With DFT-PBEsol, we obtain for MnFe5GeGa in Amm2 an atomic volume of 11.4 A^3/atom.
Calculations on Co₃Pd₂ in P4/mmm (on the lattice of Co3Ni2) with DFT-r2SCAN yield a net magnetic moment μ of 1.24 Bohr magnetons per atom.
Calculations on Li₂RhGa in F4̄3m with DFT (LDA) yield an atomic volume of 12.5 A^3/atom. In experiments on it, the volume is 13.72 Å³/atom (diffraction).
With rev-vdW-DF2, we obtain for magnesium telluride in R3̄m an elastic tensor component C13 of 5.64 GPa, an elastic tensor component C33 of 20.69 GPa, an elastic tensor component C44 of 5.43 GPa and a Poisson's ratio (Voigt–Reuss–Hill average) of 0.303.
Calculations on TiNbCd₈ in P4/m (on the lattice of TiNbAu8) with DFT-r2SCAN yield a net magnetic moment μ of 0.36 Bohr magnetons per atom.
With DFT-PBEsol, we obtain for Ca₄RuO₆ in R3̄c a net magnetic moment μ of 0.18 Bohr magnetons per atom.
With r2SCAN+D3(BJ), we obtain for BaAu₂F₁₂ in P4̄m2 (remark: doubtful) an electron effective mass of 1.09 m₀.
With DFT-HSE06, we obtain for MgHgPt3Si in R3m a formation energy from the elements of -0.69 eV per atom.
Calculations on IrRuZnGa in F-43m with DFT (LDA) yield a density of states within about 0.2 eV of the Fermi energy of 0.905 states/eV per atom and an average band velocity magnitude at EF of 4.439 10⁵ m/s.
Calculations on ZrHfSe2Te2 in P2/m with DFT-HSE06 yield a calculated VBM–CBM gap of 0.00 eV.
With LDA+SOC, we obtain for CoCuP in F4̄3m (on the lattice of CoCuAs) a net magnetic moment μ of 0.00 Bohr magnetons per atom.
With HLE16, we obtain for AlPGeS in P3m1 a directional harmonic mean hole mass ⟨1/mh*⟩⁻¹ of 0.827 m₀.
Calculations on Ti₂FeIr₂CuGa₂ in P4̄m2 (-1% biaxial strain in the (001) plane) with MACE-MPA-0 (machine-learned potential) yield an E_strain of 1.458 meV/atom and a mean in-plane stress σ∥ (positive = tensile) of -1.599 GPa.
Calculations on ordered AlTe₀.₅Se₀.₂₅S₀.₂₅ in R3m with r2SCAN+D3(BJ) yield a bulk modulus B0 of 28 GPa.
Calculations on Ti₂WAl₃ in Cmmm with mBEEF yield an atomic volume of 15.4 A^3/atom.
Calculations on Hf₃B₄ in Immm with r2SCAN+SOC yield a calculated VBM–CBM gap of 0.00 eV.
With DFT-PBEsol, we obtain for GeSi6C in R3m a density of states within about 0.2 eV of the Fermi energy of 0.056 states/eV per atom.
Calculations on NpPt₂Ge₂ in I4/mmm with MGGAC (remark: not the ground state) yield a net magnetic moment μ of 0.90 Bohr magnetons per atom.
Calculations on Pt₂Co₅Ni₃ in P3m1 (at 20 GPa) with DFT-PBEsol yield a dilatation ΔV/V of -6.826 %.
With DFT-r2SCAN, we obtain for YbLa2O4I in P4/mmm (+1% biaxial strain in the (001) plane) an atomic volume of 19.7 A^3/atom.
With PBEsol+DMFT, we obtain for Ni₂AgS₄ in P2/m a highest long-lived on-site d-electron moment in the paramagnetic (PM) phase of 0.090 μ_B, a max. d-shell μ_inst of 1.118 μ_B and a QP mass enhancement of 1.117.
Calculations on CaRuCuSi₂ in F222 (F222 order) with MACE-MPA-0 (machine-learned potential) yield a formation energy from the elements of -0.55 eV per atom.
Calculations on Pb2Sn2S3Te in Pmm2 (-2.4% uniaxial strain along [100]) with DFT-r2SCAN yield an atomic volume of 27.9 A^3/atom.
With WC, we obtain for Pd4CuIn in C2/m a calculated VBM–CBM gap of 0.00 eV.